Simulation summary

| Compound | Space group | Case | Theory | Remark | Result | measured |
|---|---|---|---|---|---|---|
| K2AuLiS2 | C2/m, no. 12 | - | DFT (PBEsol) | - | mean atomic volume 28.4 Å³/atom | - |
| GdGeO | C2/m | - | hybrid DFT (HSE06) | - | magnetization M 0.00 μ_B/atom | - |
| ordered Sn0.5Ge0.25Si0.25 | Pmm2, no. 25 | -0.75% uniaxial strain along [010] | GFN1-xTB (tight binding) | - | mean atomic volume 27.6 Å³/atom | - |
| AlB2P2As | Imm2 | - | DFT (PBEsol) | - | polycrystalline shear modulus in the Voigt-Reuss-Hill approximation 78.88 GPa; VRH Young's modulus 194.8 GPa; polycrystalline Poisson's ratio ν (Hill average) 0.235; Vickers hardness predicted by an empirical model 11.91 GPa; longitudinal wave speed cL in a polycrystal 8.124 km s⁻¹; transverse wave speed cT in a polycrystalline solid 4.784 km s⁻¹ | - |
| ScGa4AlP6 | P3m1, no. 156 | - | HISS | - | theoretical smallest valence-to-conduction band gap at the same k-point 2.924 eV; hole effective mass mh* harmonically averaged over directions 0.360 m_0 | - |
| Sn2Sc2Se5 | P-3m1, no. 164 | - | rev-vdW-DF2 | - | mean atomic volume 25.7 Å³/atom | - |
| tin telluride | P6_3mc, no. 186 | - | HISS | - | theoretical VBM–CBM gap 0.00 eV | SnTe (NaCl type, Fm-3m): band gap 0.18 eV (at L) |
| SbTeBr | P21/m | - | r2SCAN+D3(BJ) | - | lattice parameter along the a axis 7.186 angstrom; unit-cell edge length b 4.179 angstrom; c lattice constant 7.260 angstrom; crystallographic density Dx 5.356 g/cm³; mean NN distance 2.975 angstrom; average distance from Sb to its 6 nearest neighbors 3.006 angstrom | - |
| beta-mercury sulfide | - | - | DFT (PBEsol) | without LO-TO splitting | highest-frequency Γ mode without LO–TO splitting 171 cm-1 | HgS (F-43m): highest zone-centre phonon 177 cm⁻¹ (film, optical spectra) |
| HfPtNiZn | F-43m, no. 216 | +2% biaxial strain in the (111) plane | hybrid DFT (HSE06) | - | theoretical VBM–CBM gap 0.00 eV | - |
| Ag4BC | P4/mmm, no. 123 | - | DFT (r2SCAN) | - | formation energy from the elements 1.15 eV/atom | - |
| SnPtS4 | P3m1, no. 156 | 1 + 1 superlattice | rev-vdW-DF2 | - | hole effective mass mh* harmonically averaged over directions 1.075 m_0; polycrystalline shear modulus in the Voigt-Reuss-Hill approximation 24.76 GPa; VRH Young's modulus 61.81 GPa; maximum zone-centre vibrational frequency of the computational cell 347.4 cm-1; polycrystalline Poisson's ratio ν (Hill average) 0.248 | - |
| Ba2CaO3 | C2/c, no. 15 | +3.6% shear strain between [001] and [010] | DFT (PBEsol) | - | theoretical smallest valence-to-conduction band gap at the same k-point 3.150 eV | - |
| Hg4ZnSSe4 | R3m, no. 160 | - | PBE0 | - | theoretical smallest valence-to-conduction band gap at the same k-point 0.715 eV | - |
| LiNbCu4 | F-43m, no. 216 | - | PET-OMat-S (machine-learned potential) | - | polycrystalline shear modulus in the Voigt-Reuss-Hill approximation 49.03 GPa; VRH Young's modulus 128.5 GPa; single-crystal elastic constant C11 160.9 GPa; single-crystal elastic constant C12 88.90 GPa; single-crystal elastic constant C44 60.27 GPa; polycrystalline Poisson's ratio ν (Hill average) 0.310 | - |
| CuCNSe | P6_3mc, no. 186 | on the lattice of CuCNS | PET-OMat-S (machine-learned potential) | without LO-TO splitting | highest-frequency Γ mode without LO–TO splitting 2238 cm-1 | - |